Simulation summary

1. Zr2Cd2P3Cl3 [C2/m]: PBE+D3(BJ) lattice parameter along the a axis 17.80 Å, lattice constant b 3.749 Å, c 6.763 Å, density 4.485 g/cm3, avg. NN distance rNN 2.576 Å, angle between the a and c axes of the conventional cell 95.78 deg
2. 3C-SiC [F-43m]: DFT-LDA average volume per atom 10.1 Å^3/atom; vs experimental value: volume 10.35 Å³/atom (diffraction)
3. In3AsSb2 [Imm2], +1.5% strain along the [100] axis, no transverse cell relaxation: DFT (PBE) lowest q = 0 optical phonon frequency ν_opt (minus sign if imaginary) 40.68 cm^-1
4. KMn3NbO9 [Pmn21]: PBE+U ΔEf -2.11 eV/atom
5. SnSi2O6 [C222], in the unit cell of GeSi2O6: DFT (PBEsol) (remark: doubtful) harmonic average of the effective mass of holes over crystal directions 2.074 m_e
6. B32 lithium aluminide: DFT (r2SCAN) average volume per atom 15.8 Å^3/atom
7. InGa2P3 [P3m1], -1% uniaxial strain along [0001]: PBE+D3 average volume per atom 22.2 Å^3/atom
8. In2GaAlO6 [P-6m2], -1.5% uniaxial strain along [11-20]: MACE-MPA-0 (machine-learned potential) energy difference ΔE with respect to the unstrained lattice 1.428 meV/atom, axial stress under uniaxial loading (tensile positive) -2.646 GPa
9. MoSeS (molybdenum sulfide selenide) [P-3m1], ε_biax = +0.8% in the (0001) plane: HSE06@PBE theoretical band gap Eg 0.89 eV; vs experimental value: MoSeS (P3m1): optical gap 1.68 eV (film, 1 layer, photoluminescence)
10. AlTaO4 [Pc]: HSE06@PBE theoretical lowest direct bandgap 5.284 eV
11. Zr2VIr3Si3 [Amm2]: RPBE net spin moment 0.16 μB/atom
12. Si2C3 [R3m], at 1.5 gigapascals: r²SCAN+rVV10 (remark: doubtful: the cell's symmetry or starting geometry may have kept it from a lower structure) average volume per atom 9.6 Å^3/atom
13. PbSiCl6 [C2], +2.4% uniaxial strain along [100], other dimensions held: RPBE+D3 harmonic average of the effective mass of holes over crystal directions 2.694 m_e
14. NbZrHf2N4 [P2/m], ε_biax = -2.4% in the (001) plane: DFT (PBE) density of states within about 0.2 eV of the Fermi energy 0.349 states/eV per atom, energy difference ΔE with respect to the unstrained lattice 20.23 meV/atom, average in-plane stress (σxx + σyy)/2 (tensile > 0) -12.01 GPa
15. SiGe [P3m1]: GFN1-xTB (tight binding) average volume per atom 23.1 Å^3/atom
16. Cd2Zn3Se2Te3 [Cm]: Stillinger-Weber (force field) (remark: without LO-TO splitting) ω_max(Γ) 302 cm^-1
17. Al2AsSb [R3m]: DFT (PBE) second-order elastic constant C13 28.68 GPa, second-order elastic constant C33 114.9 GPa, second-order elastic constant C44 29.36 GPa
18. ordered PtGe0.5Si0.5 [Pmn21], ε_biax = -1% in the (010) plane: DFT (PBE) density of states within about 0.2 eV of the Fermi energy 0.244 states/eV per atom, energy difference ΔE with respect to the unstrained lattice 2.174 meV/atom, average in-plane stress (σxx + σyy)/2 (tensile > 0) -2.127 GPa
19. RbAu4Tl6 [P-6m2]: PET-OMat-S (machine-learned potential) bulk modulus B 34 GPa
20. ordered Ge0.5Sn0.5 [Fm-3m]: CHGNet 0.3.0 (machine-learned potential) average volume per atom 25.3 Å^3/atom
21. ZrAl2CaO6 [R32]: DFT (PBEsol) average volume per atom 9.8 Å^3/atom
22. SnZr2HfSe8 [I-4]: DFT (PBEsol) density 6.529 g/cm3, avg. NN distance rNN 2.621 Å, lattice parameter along the a axis 6.475 Å, c 13.48 Å, average first-shell bond length around the Se site 2.690 Å
23. ordered In0.5Ga0.5N [Pmn21], +2% strain applied along the [010] axis: r²SCAN+D3(BJ) theoretical band gap Eg 0.57 eV; vs experimental value: In0.5Ga0.5N (alloy, wurtzite, P63mc): band gap 1.75 eV (film, 295 K, optical absorption)
24. Lu2GeSiO7 [Pm]: DFT (PBE) ΔEf -2.93 eV/atom